DFT results

formula, space group, system, observed, functional, remark, result
molybdenum telluride Mo3Te4, "R-3, No. 148", -, "band gap 0 eV (hR15, a metal, no gap)", DFT-HSE06, -, calculated widest gap near the Fermi level 1.026 eV
AsNb2P, "C2, No. 5", -, -, r2SCAN50, -, calculated widest gap near the Fermi level 0.704 eV; calculated gap between filled and empty levels 0.704 eV
Al6AsSb5, Cm, -, -, DFT-HSE06, -, calculated widest gap near the Fermi level 1.526 eV; calculated gap between filled and empty levels 1.526 eV
cubic BZO, -, -, "band gap 5.1 eV (powder, UV-vis diffuse reflectance)", DFT-HSE06, -, calculated widest gap near the Fermi level 4.690 eV; calculated gap between filled and empty levels 4.690 eV
cesium potassium iridium fluoride Cs2KIrF6, "Fm-3m, No. 225", "Pb at the Ir position, on 1 of 4 sublattice sites", -, DFT-r2SCAN, -, calculated widest gap near the Fermi level 2.669 eV; calculated gap between filled and empty levels 0.000 eV
V2O5, Fdd2, -, V2O5 (Pmmn): band gap 2.3 eV, DFT-HSE06, doubtful: it relaxed to a cell whose proportions differ from the given one's by over 8%, calculated widest gap near the Fermi level 4.466 eV; calculated gap between filled and empty levels 4.466 eV
Au2BaS3SeSi, "P1, No. 1", "P at the S position (site 3 of 3), x_P = 16.7%", -, optB88-vdW, -, calculated widest gap near the Fermi level 0.651 eV; calculated gap between filled and empty levels 0.000 eV
C40 chromium disilicide, -, -, band gap 0.3 eV (approximate value), OFR2, -, calculated widest gap near the Fermi level 0.481 eV; calculated gap between filled and empty levels 0.481 eV
B1 magnesium selenide, -, "Ir at the Mg position, on 1 of 16 sublattice sites", "undoped MgSe (zinc blende, F-43m): band gap 4.05 eV (300 K)", DFT-PBEsol, -, calculated widest gap near the Fermi level 1.192 eV; calculated gap between filled and empty levels 0.000 eV
double perovskite Ca2FeO6Os, -, "Nb at the Os position, on 1 of 4 sublattice sites", undoped Ca2FeO6Os (P21/c): band gap 1.2 eV, DFT-r2SCAN, doubtful, calculated widest gap near the Fermi level 0.863 eV; calculated gap between filled and empty levels 0.863 eV
Sr3NBi, Pm-3m, "As substituting for N, 1 in 7", "undoped Sr3NBi (Pm-3m): band gap 0.89 eV (powder, diffuse reflectance)", evGW0@r2SCAN, -, calculated widest gap near the Fermi level 0.513 eV; calculated gap between filled and empty levels 0.513 eV
strontium tin sulfide SrSnS2, "Pmn21, No. 31", "neutral S vacancy (next to 5 Sn and 1 Sr), 32-atom supercell", -, DFT-HSE06, -, calculated widest gap near the Fermi level 0.510 eV; calculated gap between filled and empty levels 0.510 eV
Cs2I6Po, "Fm-3m, No. 225", -, -, DFT-PBEsol, -, calculated widest gap near the Fermi level 1.343 eV; calculated gap between filled and empty levels 1.343 eV
orthorhombic copper zinc silicon sulfide, -, "Re at the Si position, on 1 of 4 sublattice sites", "undoped Cu2ZnSiS4 (orthorhombic, wurtzite-derived, Pmn21): band gap 3.25 eV", GW (G0W0@r2SCAN), -, calculated widest gap near the Fermi level 0.896 eV; calculated gap between filled and empty levels 0.896 eV
Sr4Hf3TiO12, P-1, "N substituting for O (site 5 of 6), 1 in 24", -, DFT-r2SCAN, doubtful, calculated widest gap near the Fermi level 1.277 eV
NaInGe2O6, C2/c, "neutral F interstitial, 40-atom cell", -, DFT-PBEsol, doubtful, calculated widest gap near the Fermi level 1.862 eV
MoS2Se6W3, "P3m1, No. 156", -, -, SCAN, -, calculated widest gap near the Fermi level 0.554 eV; calculated gap between filled and empty levels 0.554 eV
TiS3, P21/m, -, band gap 1.07 eV (optical absorption), HSE06+D3(BJ), -, calculated widest gap near the Fermi level 1.100 eV; calculated gap between filled and empty levels 1.100 eV
Cu2PtC6N8H6, P-3m1, "neutral C-on-Cu antisite, 69-atom cell", -, HSE06+D3(BJ), -, calculated widest gap near the Fermi level 3.159 eV; calculated gap between filled and empty levels 3.159 eV; net spin moment of the cell 1 μB; largest spin moment on one atom 0.651 μB
barium thallium chromium oxide BaTl2Cr2O8, "R-3m, No. 166", -, -, DFT-HSE06, -, calculated widest gap near the Fermi level 3.539 eV; calculated gap between filled and empty levels 3.539 eV
potassium magnesium silver sulfide KMgAgS2, "P2/c, No. 13", "neutral Xe interstitial, 40-atom supercell", -, DD-r2SCANH, -, calculated widest gap near the Fermi level 4.388 eV; calculated gap between filled and empty levels 4.388 eV
SSe2TeZn4, "Amm2, No. 38", "neutral antisite Te on the Zn sublattice (next to 2 S and 2 Se), 32-atom supercell", -, DFT-HSE06, -, calculated widest gap near the Fermi level 0.831 eV; calculated gap between filled and empty levels 0.831 eV; net spin moment of the cell 2 μB; largest spin moment on one atom 0.691 μB
beryllium mercury telluride BeHg2Te3, "P3m1, No. 156", "neutral Hg vacancy (site 1 of 4), 36-atom supercell", -, DFT-HSE06, doubtful, calculated widest gap near the Fermi level 0.554 eV; net spin moment of the cell 0.000 μB
NaMnCl3, R-3, "neutral Cl interstitial, 30-atom cell", -, DFT-HSE06, -, calculated widest gap near the Fermi level 2.299 eV; calculated gap between filled and empty levels 0.494 eV; net spin moment of the cell 29 μB; largest spin moment on one atom 4.581 μB
Hf3S9SeZr2, "P3m1, No. 156", "neutral Zr vacancy (site 1 of 2), 45-atom supercell", -, rVV10, -, calculated widest gap near the Fermi level 0.465 eV; calculated gap between filled and empty levels 0.465 eV
calcium chromium selenide CaCr2Se4, "P2/m, No. 10", "S at the Se position (4-fold site), on 1 of 16 sublattice sites", -, DFT-HSE06, -, calculated widest gap near the Fermi level 1.054 eV; calculated gap between filled and empty levels 1.054 eV; net spin moment of the cell 24 μB; largest spin moment on one atom 3.184 μB
scandium gallium aluminum nitride Sc2Ga2AlN5, "R3m, No. 160", "neutral antisite Ga on the Sc sublattice (site 1 of 2), 40-atom supercell", -, DD-r2SCANH+SOC, -, calculated widest gap near the Fermi level 2.794 eV; calculated gap between filled and empty levels 2.794 eV
thorium(IV) nitride (Th3N4), "R-3m, No. 166", -, band gap 1.7 eV, DFT-PBEsol, -, calculated widest gap near the Fermi level 1.314 eV; calculated gap between filled and empty levels 1.314 eV
tetragonal zinc orthotitanate, -, "Fe at the Ti position, on 1 of 4 sublattice sites", "undoped Zn2TiO4 (cubic inverse spinel, Fd-3m): optical gap 3.56 eV (direct Tauc plot, phase assigned within multiphase powder, diffuse reflectance Tauc plot)", DFT-HSE06, -, calculated widest gap near the Fermi level 2.789 eV; calculated gap between filled and empty levels 2.789 eV; net spin moment of the cell 2 μB; largest spin moment on one atom 2.038 μB
cadmium mercury zinc sulfide CdHg2ZnS4, "I-42m, No. 121", "B at the Zn position, on 1 of 4 sublattice sites", -, r2SCAN+SOC, -, calculated widest gap near the Fermi level 0.706 eV; calculated gap between filled and empty levels 0.000 eV
BiLaO2Te, "I4mm, No. 107", -, -, SG4, -, calculated widest gap near the Fermi level 0.885 eV; calculated gap between filled and empty levels 0.885 eV
magnesium acetylide (MgC2), "P42/mnm, No. 136", "Te at the Mg position, x_Te = 12.5%", -, HSEsol, -, calculated widest gap near the Fermi level 1.243 eV; calculated gap between filled and empty levels 1.243 eV